| formula | space group | system | method | cell volume per atom [Å^3/atom] | experiment |
|---|---|---|---|---|---|
| Ti$_{3}$Mo$_{4}$ | I4/mmm | at 5 GPa | PET-OMat-S (machine-learned potential) | 15.6 | - |
| Ti$_{4}$TaGe$_{5}$ | P4/mmm | - | PET-OMat-S (machine-learned potential) | 16.2 | - |
| CrCdO$_{6}$I | P312 | - | r2SCAN | 12.2 | - |
| CaAg6Sn2 | P4/mmm | - | r2SCAN | 21.4 | - |
| C$_{7}$H$_{9}$N | Fdd2 | at 2 GPa | PET-OMat-S+D3(BJ) (machine-learned potential) | 7.9 | C7H9N (Fdd2) at ambient pressure: volume 9.48 Å³/atom (120 K, diffraction) |
| CaCu2O2 | I41/amd | - | vdW-DF3-opt2 | 13.0 | - |
| Nb$_{2}$CrMn | Fm$\bar{3}$m | - | SevenNet-l3i5 (machine-learned potential) | 14.7 | - |
| CaScSb$_{2}$ | I4/mmm | - | r2SCAN | 28.5 | - |
| Ni3Cu7 | C2/m | - | PBEsol | 11.0 | - |
| Al5N3As2 | I4/mmm | - | SOGGA | 12.9 | - |
| CrV3 | P4/nmm | - | LDA | 12.1 | - |
| KCN | Pmmn | - | HSE06 | 23.1 | - |
| TiSiC$_{2}$ | R3m | R3m order with 50% unlike pairs | PBEsol | 11.6 | - |
| La$_{2}$CoPtGa$_{4}$Al$_{8}$ | I4/mmm | - | PBEsol | 18.1 | - |
| BaNiSe$_{3}$ | P6$_{3}$/mmc | - | PET-OMAD-S (machine-learned potential) | 22.8 | - |
| CuAl$_{2}$S$_{3}$I | Cm | +4.5% uniaxial strain along [100] | r2SCAN | 23.0 | - |
| NiPtBi3 | P21/m | -1.5% uniaxial strain along [001] | r2SCAN | 23.5 | - |
| TaNbAsSb | Cm | - | r2SCAN | 19.3 | - |
| MoN | P63/mmc | +0.8% uniaxial strain along [1-100] | r2SCAN+SOC | 10.0 | unstrained MoN (P63mc): volume 10.01 Å³/atom (diffraction) |
| Ru3Ni | Pmm2 | - | r2SCAN | 12.9 | - |
| lutetium monogermanide | Cmcm | - | HISS | 21.1 | - |
| titanium monocarbide | P6$_{3}$/mmc | at 8 GPa | r2SCAN | 10.4 | TiC (Fm-3m) at ambient pressure: volume 10.13 Å³/atom (diffraction) |
| Fe$_{2}$MoTe$_{6}$ | C2/m | - | r2SCAN+rVV10 | 23.7 | - |
| In4GeS3 | I4/mmm | - | r2SCAN | 22.1 | - |